Calculated properties

[OFR2] ZnGa3 [I4/mmm]: mean density of states in a window of roughly ±0.2 eV centred on E_F = 0.357 states/eV per atom, Fermi velocity averaged over the Fermi surface = 14.65 10⁵ m/s
[hybrid DFT (HSE06)] tetragonal NbHfO₄ [I4̄m2, No. 119], at 8 GPa: mean density of states in a window of roughly ±0.2 eV centred on E_F = 0.467 states/eV per atom
[DFT (LDA)] orthorhombic AlNi₄Y [Cmmm, No. 65]: mean density of states in a window of roughly ±0.2 eV centred on E_F = 0.514 states/eV per atom
[DFT (r2SCAN)] tetragonal lutetium nickel borocarbide [I4/mmm, No. 139], +0.5% uniaxial deformation along [001]: mean density of states in a window of roughly ±0.2 eV centred on E_F = 0.498 states/eV per atom, ħω_p (directional average) = 4.808 eV, unscreened plasma energy in the basal plane = 4.837 eV, bare c-axis plasma frequency ω_p,c = 4.747 eV, orientation-averaged ρλ product = 9.521 10⁻¹⁶ Ω m², in-plane ρλ product = 9.600 10⁻¹⁶ Ω m²; vs experimental value: LuNi2B2C (I4/mmm): plasma energy = 3.3 eV (in the basal plane, at room temperature, by infrared reflectance, on a single crystal); unstrained LuNi2B2C (I4/mmm): plasma energy = 4 eV (single crystal), plasma energy = 4 eV (quoted from Bommeli et al. 1997)
[r²SCAN+SOC] trigonal MoSn₂S₂Se₄ [P3̄m1, No. 164]: mean density of states in a window of roughly ±0.2 eV centred on E_F = 0.214 states/eV per atom, highest spin magnetic moment among all atomic sites = 1.965 μ_B, magnitude of the largest atomic orbital magnetic moment = 0.067 μ_B
[HSEsol] Nb4Mo [I4/m], +1% biaxial strain in the (001) plane: mean density of states in a window of roughly ±0.2 eV centred on E_F = 0.882 states/eV per atom
[HISS] tetragonal ReV₇ [I4/mmm, No. 139]: mean density of states in a window of roughly ±0.2 eV centred on E_F = 0.964 states/eV per atom
[SCAN] NiAs-type aluminium arsenide, +1% uniaxial deformation along [0001]: mean density of states in a window of roughly ±0.2 eV centred on E_F = 0.173 states/eV per atom, Fermi velocity averaged over the Fermi surface = 7.065 10⁵ m/s, elastic strain energy = 1.010 meV atom⁻¹, uniaxial stress (tension positive) = 1.369 GPa
[DFT (LDA)] orthorhombic WNb₅ [Cmmm, No. 65]: mean density of states in a window of roughly ±0.2 eV centred on E_F = 1.267 states/eV per atom
[DFT-PBEsol] La2RhCuC [P4/mmm]: mean density of states in a window of roughly ±0.2 eV centred on E_F = 0.475 states/eV per atom, shear modulus (VRH average) = 39.87 GPa, VRH Young's modulus = 105.3 GPa, C11 = 171.5 GPa, C12 = 41.07 GPa, C13 = 40.59 GPa
[r²SCAN-L] Sc3Ni2Zn [P4/mmm], +2.4% biaxial strain in the (100) plane, other dimensions held: mean density of states in a window of roughly ±0.2 eV centred on E_F = 0.712 states/eV per atom, elastic strain energy = 11.16 meV atom⁻¹, mean in-plane normal stress in the tension-positive convention = 4.802 GPa
[DFT-PBEsol] B3AlP3As [Amm2]: mean density of states in a window of roughly ±0.2 eV centred on E_F = 0.058 states/eV per atom, shear modulus (VRH average) = 83.39 GPa, VRH Young's modulus = 204.5 GPa, Poisson's ratio (Voigt–Reuss–Hill average) = 0.226, Vickers hardness (empirical model) = 12.59 GPa, longitudinal sound velocity v_l (polycrystalline) = 8.423 km/s